Calculated properties

compound  space group  system  functional  calculated band gap [eV]  lab value
CuNbO₃  C2/m  +2% biaxial strain in the (001) plane, other dimensions held  r2SCANh  1.9  unstrained CuNbO3 (C2/m): band gap 1.89 eV (powder, diffuse reflectance)